Q: What does DFT-r2SCAN give for orthorhombic Sn3HfO8 (space group Cmmm, No. 65) (remark: without LO-TO splitting)?
A: The top zone-centre optical mode is 773 cm-1.

Task: estimate the DFT-PBEsol result for monoclinic AuAlS2 (space group P2/c, No. 13) (+2.25% strain along [001], no Poisson relaxation) (remark: without LO-TO splitting).
Answer: top zone-centre optical mode 431 cm-1

Task: estimate the DFT-r2SCAN result for rhombohedral InGa4P2As3 (space group R3m, No. 160) (4 GPa) (remark: without LO-TO splitting).
Answer: top zone-centre optical mode 396 cm-1

Experiment gives unstrained CuAlO2 (delafossite, R-3m) a highest zone-centre phonon of 767 cm⁻¹ (powder, Raman spectroscopy).
Q: What does DFT-PBEsol give for 2H-CuAlO2 (space group P63/mmc) (+1.6% biaxial strain in the (10-10) plane, other dimensions held) (remark: without LO-TO splitting)?
A: The top zone-centre optical mode is 807 cm-1.

Task: estimate the BEEF-vdW result for L12 Fe3Ge (-3% strain along [111], no Poisson relaxation) (remark: without LO-TO splitting).
Answer: top zone-centre optical mode 299 cm-1

Task: estimate the PET-OMAD-S (machine-learned potential) result for cubic W3Cu (space group Pm-3n, No. 223) (remark: without LO-TO splitting).
Answer: top zone-centre optical mode 242 cm-1

In experiments on unstrained BN (F-43m), the highest zone-centre phonon is 1054 cm⁻¹.
Q: What does DFT-PBEsol give for cubic BN (+3.6% strain along [001], no Poisson relaxation) (remark: without LO-TO splitting)?
A: The top zone-centre optical mode is 1011 cm-1.

Q: What does DFT-r2SCAN give for cubic TiRhAs (space group F-43m, No. 216) (remark: without LO-TO splitting)?
A: The top zone-centre optical mode is 254 cm-1.